Within CAM-B3LYP, alpha-tetrathiafulvalene (C6H4S4) (space group P21/c) (at 0.5 GPa) is found to have a calculated smallest direct gap of 5.089 eV.
When unstrained AgGaO2 (β, Pna21) is measured, the band gap is 2.1 eV. Within DFT (r2SCAN), α-AgGaO₂ (space group R-3m, rhombohedral) (uniaxially strained by +1.6% along [0001], zero transverse strain) is found to have a calculated smallest direct gap of 2.069 eV.
Within hybrid DFT (HSE06), monoclinic ordered Mo₀.₇₅W₀.₂₅Se₃ (space group Cm, monoclinic) is found to have a calculated smallest direct gap of 0.790 eV and a median photon energy of the optical transitions of 2.828 eV.
Within SCAN, orthorhombic Cs₂GeClBr₃ (space group Immm, orthorhombic) ((001)-plane biaxial strain: -3%, cell clamped out of plane) is found to have a calculated smallest direct gap of 1.262 eV.
When C2H5NO2 (P31) is measured, the optical gap is 4.86 eV (UV-vis transmission). γ-glycine (C₂H₅NO₂) (space group P3₁, trigonal) was studied in DD-r2SCANH, where its calculated smallest direct gap equals 9.574 eV.
Within evGW0@r2SCAN, monoclinic Sr₂Ge₃O₈ (space group C2/m, monoclinic) is found to have a calculated smallest direct gap of 5.656 eV.
Cs2PoI6 (space group Fm-3m) (+3% biaxial strain in the (110) plane) was studied in hybrid DFT (HSE06), where its calculated smallest direct gap equals 2.527 eV.
orthorhombic CBr₂Se₄ (space group Pna2₁, orthorhombic) (uniaxially strained by -0.75% along [010]) was studied in HSE06+D3, where its calculated smallest direct gap equals 2.642 eV, its strain energy equals 0.012 meV atom⁻¹ and its applied uniaxial stress (σ > 0 for tension) equals -0.028 GPa.
Within DSH, triclinic C₁₆H₄Cl₄N₄ (space group P-1, triclinic) (P = 2 GPa) is found to have a calculated smallest direct gap of 2.965 eV.
Within HISS, monoclinic C₈H₇NSe₂ (space group P2₁, monoclinic) is found to have a calculated smallest direct gap of 2.324 eV.
Within hybrid DFT (HSE06), Ba4BiI5 (space group Immm) (+1.12% shear strain between [010] and [001]) is found to have a calculated smallest direct gap of 1.879 eV.
Measurements on Kr (solid, Fm-3m) at ambient pressure find a band gap of 11.7 eV (20 K, optical absorption). Kr (space group Fm-3m) (at 6 GPa) was studied in MS1, where its calculated smallest direct gap equals 8.934 eV.
orthorhombic C₂N₂Se (space group Pbca, orthorhombic) was studied in HSE06+D3(BJ), where its calculated smallest direct gap equals 4.665 eV and its hole effective mass (harmonic mean over directions) equals 1.865 mₑ.
Within DFT (LDA), orthorhombic Sr₃ZnO₄ (space group Amm2, orthorhombic) is found to have a calculated smallest direct gap of 1.774 eV.
Within DFT (LDA), monoclinic ordered Hf₀.₈Zr₀.₂S₂ (space group C2/m, monoclinic) (shear strain of +1.5% between the [010] and [001] directions) is found to have a calculated smallest direct gap of 0.840 eV.
In the lab, AgAlS2 (chalcopyrite, I-42d) shows a band gap of 3.13 eV. Within hybrid DFT (HSE06), orthorhombic AgAlS₂ (space group Amm2, orthorhombic) is found to have a calculated smallest direct gap of 1.102 eV.
Within hybrid DFT (HSE06), tetragonal AgCuMgSiS₄ (space group I-4, tetragonal) is found to have a calculated smallest direct gap of 2.770 eV.
rhombohedral BaLi₄Sb₂ (space group R-3m, rhombohedral) (shear strain of +4.5% between the [0001] and [11-20] directions) was studied in GW (G0W0 from r2SCAN), where its calculated smallest direct gap equals 1.921 eV and its median photon energy of the optical transitions equals 4.202 eV.
LiScO2 (space group R-3m) was studied in DFT (PBEsol), where its calculated smallest direct gap equals 3.865 eV.
Within PBE0-1/3, orthorhombic ordered CuIn₀.₂₅Ga₀.₂₅Al₀.₅S₂ (space group Amm2, orthorhombic) (uniaxially strained by -2% along [100]) is found to have a calculated smallest direct gap of 3.392 eV.
monoclinic K₃AsP₂ (space group C2/c, monoclinic) (uniaxially strained by -0.8% along [100]) was studied in hybrid DFT (HSE06), where its calculated smallest direct gap equals 1.148 eV.
C5FeO5 (space group C2/c) was studied in hybrid DFT (HSE06), where its calculated smallest direct gap equals 4.885 eV.
Within HISS, orthorhombic CS₂ (space group Pbcn, orthorhombic) (P = 0.5 GPa) is found to have a calculated smallest direct gap of 4.248 eV and a hole effective mass (harmonic mean over directions) of 1.096 mₑ.
SiH3F (space group P21/c) was studied in rVV10, where its calculated smallest direct gap equals 5.832 eV.